First-principles data

compound & symmetry & case & functional & remark & result & experiment \\
\hline
SnSi4C5 & Imm2 & -4.5% biaxial strain in the (001) plane & GGA-PBE & - & lattice constant a 3.041 Å; lattice constant b 15.28 Å; lattice constant c 4.653 Å; density 4.473 g/cm³; mean distance to the nearest neighbour 1.878 Å; shortest distance from Sn to its first shell of neighbours 2.093 Å & - \\
GeSi3 & R3m, #160 & at 1.5 GPa & GGA-PBE & - & lattice constant a 3.897 Å; lattice constant c 19.08 Å; density 3.115 g/cm³; mean distance to the nearest neighbour 2.370 Å; shortest distance from Si to its first shell of neighbours 2.354 Å; longest distance from Si to its first shell of neighbours 2.417 Å & - \\
HoRhCoIn4 & Pnma, #62 & - & GGA-PBE & - & lattice constant a 18.08 Å; lattice constant b 4.432 Å; lattice constant c 7.211 Å & - \\
NiAs-type MoN & P63/mmc & +2% uniaxial strain along [1-100] & DFT-LDA & - & lattice constant a 2.859 Å; lattice constant c 5.587 Å; density 9.351 g/cm³; mean distance to the nearest neighbour 2.153 Å; shortest distance from N to its first shell of neighbours 2.153 Å; longest distance from N to its first shell of neighbours 2.158 Å & unstrained MoN (hexagonal): density 9.18 g/cm³ (theoretical density) \\
ZrNbTi2O8 & C222, #21 & (010) in-plane biaxial strain of +0.8% & GGA-PBE & - & lattice constant a 5.595 Å; lattice constant b 9.919 Å; lattice constant c 5.592 Å; density 4.365 g/cm³; mean distance to the nearest neighbour 2.005 Å; shortest distance from Zr to its first shell of neighbours 2.078 Å & - \\
AuAlSe2 & Pmn2_1, #31 & +2.4% strain applied along the [100] axis & PBE+D3(BJ) & - & lattice constant a 4.022 Å; lattice constant b 10.67 Å; lattice constant c 4.329 Å; density 6.826 g/cm³; mean distance to the nearest neighbour 2.463 Å; shortest distance from Se to its first shell of neighbours 2.388 Å & - \\
Pb2Ti2P3F3 & Pmmm & -4.5% biaxial strain in the (001) plane & GGA-PBEsol & - & lattice constant a 3.747 Å; lattice constant b 4.729 Å; lattice constant c 9.224 Å; density 6.706 g/cm³; mean distance to the nearest neighbour 2.292 Å; shortest distance from Pb to its first shell of neighbours 2.866 Å & - \\
BiSbSeTe2 & Cm, #8 & (001) in-plane biaxial strain of +2% & PBE+D3(BJ) & - & lattice constant a 20.32 Å; lattice constant b 4.334 Å; lattice constant c 7.235 Å; density 7.020 g/cm³; mean distance to the nearest neighbour 2.933 Å; shortest distance from Se to its first shell of neighbours 2.772 Å & - \\
KNaTiO3 & C2/c, #15 & -1.5% strain applied along the [010] axis & GGA-PBEsol & - & lattice constant a 5.784 Å; lattice constant b 10.82 Å; lattice constant c 5.455 Å; density 3.097 g/cm³; mean distance to the nearest neighbour 2.060 Å; shortest distance from Na to its first shell of neighbours 2.252 Å & - \\
NbTi2MoN4 & P4/mmm, #123 & at 8 GPa & GGA-PBEsol & - & lattice constant a 3.004 Å; lattice constant c 8.469 Å; density 7.402 g/cm³; mean distance to the nearest neighbour 2.100 Å; shortest distance from Ti to its first shell of neighbours 2.072 Å; longest distance from Ti to its first shell of neighbours 2.163 Å & - \\
rock-salt YbSe & - & - & GGA-PBEsol & doubtful & lattice constant a 5.795 Å; mean distance to the nearest neighbour 2.897 Å; shortest distance from Yb to its first shell of neighbours 2.897 Å; longest distance from Yb to its first shell of neighbours 2.897 Å & a = 5.932 Å (diffraction) \\
Cd2Zn3S4Te & R3m & - & GGA-PBE & - & lattice constant a 4.055 Å; lattice constant c 50.95 Å; density 4.646 g/cm³; mean distance to the nearest neighbour 2.448 Å & - \\
Pd2Au3Ag & C2/m, #12 & (001) in-plane biaxial strain of +1% & r²SCAN & - & lattice constant a 5.021 Å; lattice constant b 8.723 Å; lattice constant c 4.878 Å; density 15.06 g/cm³; mean distance to the nearest neighbour 2.835 Å; shortest distance from Au to its first shell of neighbours 2.832 Å & - \\
Hg2PBr & R3m, #160 & - & PBE+D3(BJ) & - & lattice constant a 4.329 Å; lattice constant c 22.00 Å; density 7.145 g/cm³; mean distance to the nearest neighbour 2.576 Å; shortest distance from P to its first shell of neighbours 2.440 Å; longest distance from P to its first shell of neighbours 2.507 Å & - \\
VNb2TaO8 & P2/m & -1% uniaxial strain along [100] & GGA-PBE & - & lattice constant a 4.794 Å; lattice constant b 3.004 Å; lattice constant c 9.738 Å; density 6.460 g/cm³; mean distance to the nearest neighbour 1.974 Å; shortest distance from V to its first shell of neighbours 2.011 Å & - \\
B2AsSb & R3m, #160 & +1% strain applied along the [0001] axis & GGA-PBEsol & - & lattice constant a 3.533 Å; lattice constant c 17.53 Å; density 5.739 g/cm³; mean distance to the nearest neighbour 2.121 Å; shortest distance from Sb to its first shell of neighbours 2.200 Å; longest distance from Sb to its first shell of neighbours 2.283 Å & - \\
CaMoO3 & Cmcm, #63 & - & GGA-PBEsol & - & lattice constant a 2.912 Å; lattice constant b 10.24 Å; lattice constant c 7.420 Å; density 5.524 g/cm³; mean distance to the nearest neighbour 2.079 Å; shortest distance from Ca to its first shell of neighbours 2.374 Å & CaMoO3 (perovskite type, Pnma): density 5.171 g/cm³ (X-ray cell volume) \\
NbWSSe3 & P3m1 & +1% biaxial strain in the (0001) plane & PBE+D3(BJ) & - & lattice constant a 3.352 Å; lattice constant c 12.42 Å; density 7.501 g/cm³; mean distance to the nearest neighbour 2.525 Å; shortest distance from S to its first shell of neighbours 2.459 Å; longest distance from S to its first shell of neighbours 2.459 Å & - \\
DyCoSi & Pnma, #62 & - & GGA-PBE & - & lattice constant a 6.917 Å; lattice constant b 4.191 Å; lattice constant c 6.842 Å & a = 6.866, b = 4.158, c = 7.086 Å (single crystal, single-crystal X-ray diffraction, on the paper's own axes) \\
HgZnSSe & R3m, #160 & at 1 GPa & GGA-PBE & - & lattice constant a 4.076 Å; lattice constant c 20.54 Å; density 6.353 g/cm³; mean distance to the nearest neighbour 2.470 Å; shortest distance from Zn to its first shell of neighbours 2.442 Å; longest distance from Zn to its first shell of neighbours 2.454 Å & - \\
beta-Sb2Te3 & C2/m, #12 & at 1.5 GPa & PBE+D3(BJ) & - & lattice constant a 14.96 Å; lattice constant b 4.197 Å; lattice constant c 9.389 Å; density 7.076 g/cm³; mean distance to the nearest neighbour 2.885 Å; shortest distance from Sb to its first shell of neighbours 2.875 Å & Sb2Te3 (R-3m) at ambient pressure: density 6.5 g/cm³ (300 K) \\
YZnIn & Imma & -1.5% uniaxial strain along [010] & GGA-PBE & - & lattice constant a 5.609 Å; lattice constant b 5.873 Å; lattice constant c 8.089 Å; density 6.709 g/cm³; mean distance to the nearest neighbour 2.996 Å; shortest distance from In to its first shell of neighbours 2.865 Å & - \\
In2GaSb3 & Imm2, #44 & - & r²SCAN & - & lattice constant a 4.535 Å; lattice constant b 13.60 Å; lattice constant c 6.419 Å; density 5.574 g/cm³; mean distance to the nearest neighbour 2.720 Å & - \\
SrC2-II & - & -1% strain applied along the [001] axis & GGA-PBE & - & lattice constant a 7.081 Å; lattice constant b 4.467 Å; lattice constant c 7.815 Å; density 3.159 g/cm³; mean distance to the nearest neighbour 1.762 Å; shortest distance from Sr to its first shell of neighbours 2.764 Å & SrC2 (C2/c): a = 7.045, b = 4.468, c = 7.684 Å (powder X-ray diffraction, on the paper's own axes); unstrained SrC2 (I4/mmm): density 3.19 g/cm³ (pycnometry) \\